When the (11-20) surface of GaAlNAs (space group P3m1, No. 156) (film 7.2 angstroms in thickness) is calculated with DFT (r2SCAN), the E_vac − E_CBM is 4.5 eV.
We ran PBE+D3 on the (11-20) surface of ordered InP0.5Sb0.5 (space group P3m1, No. 156) (film 8.9 angstroms in thickness) and found that its E_vac − E_CBM is 3.9 eV.
When a slab model of the (010) surface of YScInN3 (approximately 7 Å thick, indexed in the unit cell of the ordered structure) is calculated with rev-vdW-DF2, the E_vac − E_CBM is 3.0 eV.
When the (100) surface of BiSi2TaO8 (space group I-4m2, No. 119) (film 3.4 angstroms in thickness) is calculated with HSE06@PBE, the E_vac − E_CBM is 4.1 eV.
We ran hybrid DFT (HSE06) on a nanosheet of BiSc3Se2Te3S (remark: doubtful) and found that its E_vac − E_CBM is 4.7 eV.
We ran DFT (PBEsol) on a sheet of 1T-PtSe2 (space group P-3m1) (1 layer) and found that its E_vac − E_CBM is 4.3 eV.
We ran DFT (PBEsol) on the (10-10) surface of wurtzite gallium arsenide (film 13.9 angstroms in thickness) and found that its E_vac − E_CBM is 4.1 eV. Measurements on GaAs (F-43m) find an electron affinity of 4.1 eV.
When the (11-20) surface of Ga3PAsSb (space group P3m1) (6.0 Å film) is calculated with DFT (r2SCAN), the E_vac − E_CBM is 4.8 eV.
When a nanosheet of rhombohedral molybdenum disulphide (4 ML) is calculated with PBE+D3(BJ) (remark: doubtful), the E_vac − E_CBM is 4.4 eV. In the lab, MoS2 (P63/mmc) shows an electron affinity of 4 eV.
When the (11-20) surface of ordered Cd0.25Zn0.75O (space group P3m1, No. 156) (film 6.6 angstroms in thickness) is calculated with DFT (PBEsol), the E_vac − E_CBM is 4.9 eV.
When a sheet of BiSbSe3 (space group R3m) (1 layer) is calculated with hybrid DFT (HSE06) (remark: doubtful), the E_vac − E_CBM is 4.8 eV.
We ran DFT-LDA on the (10-10) surface of wurtzite GaN (space group P63mc) (5.6 Å film) and found that its E_vac − E_CBM is 4.2 eV. As measured, the (10-10) surface of GaN (P63mc) has an electron affinity of 4.06 eV ((10-10) face, scanning tunnelling spectroscopy in vacuum).
When the (11-20) surface of SrAlGeH (space group P3m1, No. 156) (film 8.5 angstroms in thickness) is calculated with HSE06@PBE, the E_vac − E_CBM is 3.2 eV.
We ran DFT-LDA on a nanosheet of Sb2SeTe2 (remark: doubtful) and found that its E_vac − E_CBM is 4.7 eV.
When the (110) surface of InSb (indium antimonide) (film 18.2 angstroms in thickness) is calculated with HSEsol, the E_vac − E_CBM is 3.8 eV. In the lab, it shows an electron affinity of 4.59 eV (single crystal, (110) face, photoelectric threshold minus gap).
When the (010) surface of Ta2O5 (tantala) (space group Cmmm, No. 65) (film 13.0 angstroms in thickness) is calculated with PW91, the E_vac − E_CBM is 4.5 eV. In the lab, Ta2O5 (phase not stated) shows an electron affinity of 3.3 eV.
We ran revPBE on the (110) surface of NaCl (sodium chloride) (film 7.9 angstroms in thickness) and found that its E_vac − E_CBM is 1.7 eV. In experiments on NaCl (Fm-3m), the electron affinity is 0.5 eV (single crystal, from Ag vacuum threshold minus Ag contact barrier, internal photoemission threshold).
When the (100) surface of YAl4N5 (space group C2/m, No. 12) (film 13.0 angstroms in thickness) is calculated with DFT-LDA, the E_vac − E_CBM is 5.4 eV.
When a nanosheet of Bi2S3 (bismuth(III) sulfide) is calculated with DFT-LDA, the E_vac − E_CBM is 4.7 eV.
When the (100) surface of ordered Mg0.5Zn0.5O (space group Pmn2_1, No. 31) (film 9.9 angstroms in thickness) is calculated with DFT-LDA, the E_vac − E_CBM is 4.1 eV.
We ran DFT (PBEsol) on the (010) surface of RbK5Cl6 (space group C2/m, No. 12) (film 6.7 angstroms in thickness) and found that its E_vac − E_CBM is 1.5 eV.
When a sheet of In3GaSe4 (space group Pm) (2 layers) is calculated with HSE03 (remark: doubtful), the E_vac − E_CBM is 4.4 eV.
When a nanosheet of 3R-MoSSe (space group R3m, No. 160) (1L) is calculated with SCAN (remark: doubtful), the E_vac − E_CBM is 4.5 eV.
We ran AM05 on the (110) surface of ZnCl2 (space group I-42d) (8.3 Å film) and found that its E_vac − E_CBM is 3.7 eV.
We ran DFT (PBEsol) on the (11-20) surface of ordered PbS0.5Se0.5 (space group R-3m, No. 166) (film 4.2 angstroms in thickness) and found that its E_vac − E_CBM is 3.2 eV.
When the (010) surface of zuktamrurite (iron diphosphide) (film 11.3 angstroms in thickness) is calculated with DFT (PBE) (remark: doubtful), the E_vac − E_CBM is 5.1 eV.
We ran DFT (PBE) on the (001) surface of Hg2As3I (space group C2/c, No. 15) (film 4.2 angstroms in thickness) and found that its E_vac − E_CBM is 3.8 eV.
When the (010) surface of PbSnTe2 (space group C2/m, No. 12) (film 9.2 angstroms in thickness) is calculated with DFT (PBE), the E_vac − E_CBM is 3.9 eV.
When the (010) surface of SnGeTe2 (space group Cm) (6.4 Å film) is calculated with DFT (PBE), the E_vac − E_CBM is 4.2 eV.
When the (11-20) surface of YScAlN3 (space group P3m1, No. 156) (film 9.5 angstroms in thickness) is calculated with DFT (PBEsol), the E_vac − E_CBM is 2.3 eV.
We ran revPBE+D3 on the (100) surface of GaAl2Sb3 (space group Imm2, No. 44) (film 8.7 angstroms in thickness) and found that its E_vac − E_CBM is 3.8 eV.
We ran PBEsol+D3(BJ) on a nanosheet of InS (indium monosulfide) (space group C2/m, No. 12) (2 ML) and found that its E_vac − E_CBM is 3.9 eV.